Calculated properties

* Sr$_2$ZrSnO$_6$ [P4/mmm, no. 123], under 3 GPa: DFT (PBE) computed E$_{gap}$ 2.58 eV
* RuCo$_3$Si$_8$ [Cmmm, no. 65], (001) biaxial strain, ε$_∥$ = -2.25%, ε$_⊥$ = 0: DFT (PBEsol) computed E$_{gap}$ 0.00 eV
* RuMoCN [P63mc]: DFT (LDA) computed E$_{gap}$ 0.00 eV
* SnGeTe2, sheet: hybrid DFT (HSE06) computed E$_{gap}$ 0.95 eV
* Ge$_3$Si [P-4m2, no. 115]: DFT (r2SCAN) computed E$_{gap}$ 0.54 eV
* Na6S5O [P3], +2% uniaxial strain along [1-100], other dimensions held: DFT (PBEsol) computed E$_{gap}$ 0.90 eV
* ferroelectric LiNbO3 [R3c]: LDA+U computed E$_{gap}$ 3.36 eV; vs experiment: optical gap 3.78 eV (ferroelectric, direct, optical absorption)
* tantalum pentoxide (Ta$_2$O$_5$) [I4/mmm, no. 139]: HSE06@PBE computed E$_{gap}$ 3.47 eV; vs experiment: Ta2O5 (phase not stated): band gap 4.2 eV (300 K)
* TiLi$_2$Al [Fm-3m, no. 225]: DFT (PBEsol) computed E$_{gap}$ 0.00 eV
* Sc2GaN3 [P-6m2], P3m1 order with 33% unlike pairs: HSE03 computed E$_{gap}$ 1.76 eV
* Ge$_3$Sb$_2$S$_3$Te$_3$ [Cm, no. 8], +1.5% biaxial strain parallel to (100): PBE0@PBE computed E$_{gap}$ 1.30 eV
* WMoS$_2$Se$_2$ [P3m1, no. 156]: DFT (LDA) computed E$_{gap}$ 0.67 eV; vs experiment: WMoS2Se2 (alloy, P63/mmc): optical gap 1.74 eV (nanostructure, UV-Vis absorbance)